At the HISS level, LaScGa2 (space group P4/mmm) shows a lowest optical phonon at the zone centre (negative if imaginary) of 86.35 cm⁻¹.
According to HSE06 hybrid DFT, TiAgAl6 (space group P4/mmm) has a theoretical band gap of 0.00 eV.
At the vdW-DF2 level, MgScCo2Ni2 (space group Imm2) shows a density of states within about 0.4 eV of the Fermi level of 1.034 states/eV per atom, a spin polarisation near the Fermi level of -42.89 % and a largest spin moment on one atom of 1.101 μB.
At the HSE06+D3 level, HgI2 (space group Cmc21) (remark: without LO-TO splitting) shows a highest zone-center phonon frequency of 209 cm⁻¹. As measured, HgI2 (red, P42/nmc) has a highest zone-centre phonon of 144 cm⁻¹ (single crystal, B1g mode; some weaker modes not observed, Raman).
At the WC level, TaRuFe4 (space group F-43m) (remark: doubtful: it includes the strain energy of another functional's geometry) shows a formation energy of -0.07 eV per atom.
At the DFT (PBEsol) level, KIn2Cu3P2 (space group R-3m) (on the lattice of KNa2Cu3P2) shows a density of states within about 0.2 eV of the Fermi level of 0.439 states/eV per atom.
According to r2SCAN meta-GGA, Ba4BiCl5 (space group Immm) has a lowest optical phonon at the zone centre (negative if imaginary) of 39.03 cm⁻¹, a mean electronic relative permittivity of 3.870 and a long-wavelength refractive index (mean over directions) of 1.967.
At the G0W0+BSE level, ordered GaI0.5Cl0.5Br2 (space group P1) shows a binding energy of the lowest direct exciton of 0.848 eV and a refractive index at 589 nm with excitons of 2.192.
According to DFT (PBEsol), CsCl-type FeSi (remark: without LO-TO splitting) has a highest zone-center phonon frequency of 326 cm⁻¹. Measurements on FeSi (cubic B20, P213) find a highest zone-centre phonon of 436 cm⁻¹ (Raman scattering).
At the PET-OMAD-S (machine-learned potential) level, TaPt (space group Pmma) shows a bulk modulus of 253 GPa.
According to r²SCAN+rVV10, Fe2Co (space group I4/mmm) (at 16 GPa) has a volume of 10.6 Å³ per atom.
According to DFT (PBEsol), In2AlN2As (space group P3m1) (remark: without LO-TO splitting) has a highest zone-center phonon frequency of 701 cm⁻¹.
At the r²SCAN+rVV10 level, VSn2S2Se4 (space group P3m1) shows a net magnetic moment of 0.11 μB per atom.
According to PET-OMat-S (machine-learned potential), BeHg2ZnTe4 (space group R3m) has a formation energy of -0.23 eV per atom.
At the r2SCAN meta-GGA level, cubic spinel Zn2GeO4 (space group Fd-3m) shows a density of 6.148 g/cm³, a mean distance to the nearest neighbour of 1.872 Å, a lattice constant a of 8.329 Å and a mean distance from the Ge site to its 4 nearest neighbours of 1.783 Å. Measurements on Zn2GeO4 (R-3) find a density of 4.823 g/cm³.
At the rev-vdW-DF2 level, Cs2AuGaH6 (space group Cm) shows a theoretical smallest direct gap of 3.441 eV.